With PBEsol+D3(BJ), we obtain for Ga3AsBi2 (space group I-4m2, no. 119) (constrained to the Ga3AsSb2 lattice) a DOS within ~0.2 eV of E_F of 0.055 states/eV per atom.
Calculations on NiZrO3 (space group R-3, no. 148) (under biaxial strain of +1.5% in the (10-10) plane) with rigid-ion Morse (force field) yield a cell volume per atom of 12.0 Å^3/atom.
With DFT-PBEsol, we obtain for RbZnP (space group P63/mmc) a harmonic average of the effective mass of holes over crystal directions of 0.179 mₑ, a polycrystalline shear modulus in the Voigt-Reuss-Hill approximation of 27.58 GPa, a Hill Young's modulus E_H of 67.21 GPa, a C11 of 111.6 GPa and a C12 of 31.41 GPa.
Calculations on Ti3C2N (space group P-3m1, no. 164) (uniaxial [1-100] strain of +1.6%) with DFT-r2SCAN yield a cell volume per atom of 10.0 Å^3/atom.
With BEEF-vdW, we obtain for Ba3In2O6 (space group I4/mmm, no. 139) a cell volume per atom of 18.1 Å^3/atom. Experimentally, it has a volume of 17.33 Å³/atom (diffraction).
Calculations on scheelite-type BaWO4 (space group I41/a) with DFT-r2SCAN yield an a-axis length of 5.644 Å, a lattice parameter c of 12.68 Å, a ρ_calc of 6.332 g/cm3, a ⟨d_NN⟩ of 1.944 Å, a shortest Ba–X distance (X in the first shell) of 2.746 Å and a maximum first-shell Ba–neighbour separation r_max of 2.791 Å. In experiments on it, a = 5.614, c = 12.715 Å (tetragonal) and the density is 6.35 g/cm³ (tetragonal).
With DFT-r2SCAN, we obtain for alpha-TiCr2 (under biaxial strain of -3% in the (001) plane) a cell volume per atom of 12.9 Å^3/atom. In the lab, unstrained TiCr2 (P63/mmc) shows a volume of 14.05 Å³/atom (diffraction).
Calculations on CsYSTe (space group R3m) with PET-MAD-S 1.6 (machine-learned potential) yield a lowest q = 0 optical phonon frequency ν_opt (minus sign if imaginary) of 58.62 cm^-1.